DFT results

Within PBEsol, Ba2FeNbO6 (space group P4/mmm) (-3% biaxial strain parallel to (001)) (remark: not the ground state) is found to have an a-axis lattice constant of 3.871 Å, a lattice parameter c of 8.519 Å, a mass density of 6.755 g/cm3, an average nearest-neighbour interatomic distance of 2.108 Å, a shortest Fe nearest-neighbour distance of 1.936 Å and a maximum first-shell bond length around iron of 2.279 Å.
Within PBEsol, Pt2Mo-type VNi2 (space group Immm) (+0.75% biaxial strain in the (010) plane) is found to have an a-axis lattice constant of 2.516 Å, a cell parameter along the b axis of 3.483 Å, a lattice parameter c of 7.562 Å, a mass density of 8.436 g/cm3, an average nearest-neighbour interatomic distance of 2.488 Å and a shortest Ni nearest-neighbour distance of 2.485 Å. Experimentally, VNi2 (Immm) has a = 2.559, b = 3.549, c = 7.641 Å (diffraction, on the paper's own axes).
RhAl5 (space group Amm2) (uniaxial [010] strain of +3%) was studied in PBEsol, where its a-axis lattice constant equals 4.406 Å, its cell parameter along the b axis equals 3.052 Å, its lattice parameter c equals 13.70 Å, its mass density equals 4.287 g/cm3, its average nearest-neighbour interatomic distance equals 2.659 Å and its shortest Al nearest-neighbour distance equals 2.604 Å.
Within LDA, TiTa5Al2C4 (space group P3m1) is found to have an a-axis lattice constant of 3.073 Å, a lattice parameter c of 18.79 Å, a mass density of 11.40 g/cm3, an average nearest-neighbour interatomic distance of 2.259 Å, a shortest Ti nearest-neighbour distance of 2.078 Å and a maximum first-shell bond length around titanium of 2.078 Å.
Hf3Pt (space group P63/mmc) (pressure: 2.5 GPa) was studied in PBEsol, where its a-axis lattice constant equals 5.890 Å, its lattice parameter c equals 5.014 Å, its mass density equals 16.11 g/cm3, its average nearest-neighbour interatomic distance equals 2.879 Å, its shortest Pt nearest-neighbour distance equals 2.946 Å and its maximum first-shell bond length around platinum equals 3.001 Å.
Within PBEsol, LaGaSb2 (space group C2221) is found to have an a-axis lattice constant of 4.329 Å, a cell parameter along the b axis of 22.70 Å, a lattice parameter c of 4.364 Å, a mass density of 7.001 g/cm3 and an average nearest-neighbour interatomic distance of 2.909 Å.
Within PBEsol, α-VSO5 (ferromagnetic) is found to have an a-axis lattice constant of 6.250 Å, a lattice parameter c of 4.037 Å, a mass density of 3.433 g/cm3 and an average nearest-neighbour interatomic distance of 1.516 Å. In experiments on VSO5 (α, P4/n), a = 6.261, c = 4.101 Å (powder) and the density is 3.36 g/cm³ (powder, X-ray density).
cubic NaO3Cl was studied in PBEsol, where its a-axis lattice constant equals 6.554 Å, its mass density equals 2.511 g/cm3 and its average nearest-neighbour interatomic distance equals 1.684 Å. When it is measured, a = 6.58 Å (G0_1 (NaClO3 type), diffraction) and the density is 2.49 g/cm³ (single crystal, 293 K).
In2GaAlSb4 (space group Cm) was studied in PBE, where its a-axis lattice constant equals 15.05 Å, its cell parameter along the b axis equals 4.542 Å, its lattice parameter c equals 7.880 Å, its mass density equals 5.090 g/cm3, its average nearest-neighbour interatomic distance equals 2.739 Å and its lattice parameter β (conventional cell) equals 99.97 degrees.
Within PBE, HfZrNbN3 (space group P3m1) is found to have an a-axis lattice constant of 3.203 Å, a lattice parameter c of 15.61 Å, a mass density of 9.692 g/cm3, an average nearest-neighbour interatomic distance of 2.247 Å, a shortest N nearest-neighbour distance of 2.220 Å and a maximum first-shell bond length around nitrogen of 2.317 Å.
La2ZnTiO6 (space group Fm-3m) was studied in PBEsol, where its a-axis lattice constant equals 7.822 Å, its mass density equals 6.761 g/cm3 and its average nearest-neighbour interatomic distance equals 2.091 Å.
Within PBE, SrPbNb2O6 (space group P4/mmm) (uniaxial [001] strain of +1%) is found to have an a-axis lattice constant of 4.056 Å, a lattice parameter c of 8.249 Å, a mass density of 7.056 g/cm3, an average nearest-neighbour interatomic distance of 2.201 Å, a shortest O nearest-neighbour distance of 2.028 Å and a maximum first-shell bond length around oxygen of 2.091 Å.
ordered Mg0.5Zn0.5O (space group C2/m) (uniaxial [001] strain of +1%) was studied in PBEsol, where its a-axis lattice constant equals 9.934 Å, its cell parameter along the b axis equals 2.994 Å, its lattice parameter c equals 5.239 Å, its mass density equals 5.266 g/cm3, its average nearest-neighbour interatomic distance equals 2.112 Å and its shortest Zn nearest-neighbour distance equals 2.131 Å.
Pt3NiGe2Si2 (space group Pm) was studied in PBEsol, where its a-axis lattice constant equals 5.575 Å, its cell parameter along the b axis equals 3.554 Å, its lattice parameter c equals 5.951 Å, its mass density equals 11.90 g/cm3, its average nearest-neighbour interatomic distance equals 2.409 Å and its lattice parameter β (conventional cell) equals 90.41 degrees.
Within PBE, TiV2NbO8 (space group Cmmm) is found to have an a-axis lattice constant of 6.579 Å, a cell parameter along the b axis of 6.616 Å, a lattice parameter c of 5.934 Å, a mass density of 4.766 g/cm3 and an average nearest-neighbour interatomic distance of 1.961 Å.
Within PBEsol, CaPbTi2O6 (space group P4mm) (uniaxial [110] strain of -2.4%) is found to have an a-axis lattice constant of 3.798 Å, a lattice parameter c of 8.437 Å, a mass density of 5.991 g/cm3, an average nearest-neighbour interatomic distance of 1.977 Å, a shortest Pb nearest-neighbour distance of 2.529 Å and a maximum first-shell bond length around lead of 2.758 Å.
Within PBE, Ru3Cu3Al2 (space group R-3m) is found to have an a-axis lattice constant of 4.252 Å, a lattice parameter c of 20.66 Å, a mass density of 8.436 g/cm3 and an average nearest-neighbour interatomic distance of 2.570 Å.
CuGaBTe4 (space group I-4) was studied in PBE, where its a-axis lattice constant equals 5.542 Å, its lattice parameter c equals 12.06 Å, its mass density equals 5.868 g/cm3, its average nearest-neighbour interatomic distance equals 2.393 Å, its shortest Te nearest-neighbour distance equals 2.300 Å and its maximum first-shell bond length around tellurium equals 2.659 Å.
Within PBEsol, alpha-quartz SiO2 (space group P3121) (-3% biaxial strain parallel to (0001)) is found to have an a-axis lattice constant of 4.810 Å, a lattice parameter c of 5.486 Å, a mass density of 2.724 g/cm3, an average nearest-neighbour interatomic distance of 1.619 Å, a shortest O nearest-neighbour distance of 1.619 Å and a maximum first-shell bond length around oxygen of 1.625 Å. In experiments on unstrained SiO2 (quartz, P3121), a = 4.9, c = 5.4 Å (single crystal). In experiments on unstrained SiO2 (α-quartz, P3121), the density is 2.6 g/cm³ (single crystal).
Within PBEsol, InGa5Sc2N8 (space group P-42m) (uniaxial [001] strain of -1%) is found to have an a-axis lattice constant of 4.645 Å, a lattice parameter c of 9.270 Å, a mass density of 5.524 g/cm3, an average nearest-neighbour interatomic distance of 1.987 Å, a shortest Ga nearest-neighbour distance of 1.956 Å and a maximum first-shell bond length around gallium of 1.968 Å.
Within PBE, W4Cr (space group R-3m) (-1% biaxial strain parallel to (11-20)) is found to have an a-axis lattice constant of 4.404 Å, a lattice parameter c of 13.40 Å, a mass density of 17.27 g/cm3, an average nearest-neighbour interatomic distance of 2.671 Å, a shortest Cr nearest-neighbour distance of 2.669 Å and a maximum first-shell bond length around chromium of 2.713 Å.
ordered Cd0.5Zn0.5Te (space group P3m1) (pressure: 1.5 GPa) was studied in PBEsol, where its a-axis lattice constant equals 4.361 Å, its lattice parameter c equals 7.239 Å, its mass density equals 6.030 g/cm3 and its average nearest-neighbour interatomic distance equals 2.647 Å.
InGaAlN3 (space group Cc) (-0.8% uniaxial strain along [010]) was studied in PBE, where its a-axis lattice constant equals 9.959 Å, its cell parameter along the b axis equals 5.674 Å, its lattice parameter c equals 5.337 Å, its mass density equals 5.585 g/cm3, its average nearest-neighbour interatomic distance equals 1.958 Å and its shortest Ga nearest-neighbour distance equals 1.968 Å.
ordered Sn0.5Si0.5O2 (space group Cc) was studied in PBE, where its a-axis lattice constant equals 9.594 Å, its cell parameter along the b axis equals 5.218 Å, its lattice parameter c equals 9.415 Å, its mass density equals 3.244 g/cm3, its average nearest-neighbour interatomic distance equals 1.685 Å and its lattice parameter β (conventional cell) equals 113.7 degrees.
Within PBEsol, ordered Sn0.25Si0.25Ge0.5 (space group Cm) (-1% biaxial strain parallel to (100)) is found to have an a-axis lattice constant of 13.65 Å, a cell parameter along the b axis of 4.078 Å, a lattice parameter c of 11.56 Å, a mass density of 4.977 g/cm3, an average nearest-neighbour interatomic distance of 2.471 Å and a shortest Sn nearest-neighbour distance of 2.569 Å.
Within PBEsol, HfO2 (space group Pca21) is found to have an a-axis lattice constant of 5.231 Å, a cell parameter along the b axis of 5.026 Å, a lattice parameter c of 5.046 Å, a mass density of 10.54 g/cm3, an average nearest-neighbour interatomic distance of 2.068 Å and a closest interatomic contact involving hafnium of 2.040 Å. Experimentally, HfO2 (phase not stated) has a density of 10.2 g/cm³.
Within r2SCAN, LaAlO3 (space group Imma) is found to have an a-axis lattice constant of 5.355 Å, a cell parameter along the b axis of 7.565 Å, a lattice parameter c of 5.370 Å, a mass density of 6.530 g/cm3 and an average nearest-neighbour interatomic distance of 2.020 Å. Measurements on LaAlO3 (pseudocubic perovskite, R-3c) find a density of 6.51 g/cm³ (single crystal, 298 K).
rock salt PbSe (space group Fm-3m) (pressure: 1 GPa) was studied in r2SCAN, where its a-axis lattice constant equals 6.141 Å, its mass density equals 8.209 g/cm3, its average nearest-neighbour interatomic distance equals 3.070 Å, its shortest Se nearest-neighbour distance equals 3.070 Å, its maximum first-shell bond length around selenium equals 3.070 Å and its dilatation ΔV/V equals -1.825 %. Experiment gives PbSe (Fm-3m) at ambient pressure a density of 8.15 g/cm³ (300 K). Experiment gives PbSe (cF8, Fm-3m) at ambient pressure a = 6.12 Å.
GaAl2As3 (space group Imm2) was studied in PBE, where its a-axis lattice constant equals 4.057 Å, its cell parameter along the b axis equals 12.17 Å, its lattice parameter c equals 5.731 Å, its mass density equals 4.091 g/cm3 and its average nearest-neighbour interatomic distance equals 2.481 Å.
Within PBE+U, Sr4IrMnO8 (space group P4/mmm) is found to have an a-axis lattice constant of 3.915 Å and a lattice parameter c of 12.71 Å.
Within PBEsol, Hf2ZrO6 (space group P-3m1) is found to have an a-axis lattice constant of 3.571 Å, a lattice parameter c of 8.748 Å, a mass density of 9.353 g/cm3, an average nearest-neighbour interatomic distance of 2.183 Å, a shortest Zr nearest-neighbour distance of 2.190 Å and a maximum first-shell bond length around zirconium of 2.199 Å.
PtAgCuAl (space group Pmmm) was studied in PBE, where its a-axis lattice constant equals 3.634 Å, its cell parameter along the b axis equals 3.900 Å, its lattice parameter c equals 4.179 Å, its mass density equals 11.03 g/cm3, its average nearest-neighbour interatomic distance equals 2.665 Å and its shortest Cu nearest-neighbour distance equals 2.665 Å.